First-principles data

In experiments on Mo (Im-3m), the bulk modulus is 272 GPa (body-centred cubic, XRD in diamond-anvil cell).
Task: estimate the GGA-PBEsol result for molybdenum (Mo).
Answer: bulk modulus B0 281 GPa

Task: estimate the PET-MAD-S 1.6 (machine-learned potential) result for Al₄AsP₃ (space group P4̄3m, No. 215).
Answer: bulk modulus B0 76 GPa

Q: What does SevenNet-l3i5 (machine-learned potential) give for Mo₃Co (space group Cmmm, No. 65)?
A: The bulk modulus B0 is 256 GPa.

Q: What does GGA-PBEsol give for Rb4CdAsP (space group R3m)?
A: The bulk modulus B0 is 15 GPa.

Q: What does optB88-vdW give for L12 MnNi₃?
A: The bulk modulus B0 is 195 GPa.

Measurements on unstrained TiN (rock-salt, Fm-3m) find a bulk modulus of 318 GPa.
Q: What does AM05 give for TiN (space group Fm-3m) (on the lattice of ZrN)?
A: The bulk modulus B0 is 89 GPa.

Q: What does r²SCAN give for GaAl₂As₂P (space group P3m1, No. 156)?
A: The bulk modulus B0 is 80 GPa.

Task: estimate the SevenNet-0+D3(BJ) (machine-learned potential) result for Al₄TeSeS₂ (space group R3m, No. 160).
Answer: bulk modulus B0 24 GPa

Task: estimate the GGA-PBE result for TaCo3 (space group Pm-3m) (on the lattice of TaRu3).
Answer: bulk modulus B0 80 GPa

In the lab, CdS (P63mc) shows a bulk modulus of 59 GPa.
Q: What does GGA-PBEsol give for wurtzite cadmium sulfide?
A: The bulk modulus B0 is 61 GPa.

Task: estimate the GGA-PBE result for Tl₂As₂SnS₆ (space group P3̄, No. 147).
Answer: bulk modulus B0 24 GPa

Experimentally, Sn (I4/mmm) has a bulk modulus of 56.65 GPa (body-centered tetragonal, high-pressure phase, extrapolated to zero pressure, diamond anvil XRD).
Task: estimate the GGA-PBEsol result for bct tin (space group I4/mmm, No. 139).
Answer: bulk modulus B0 56 GPa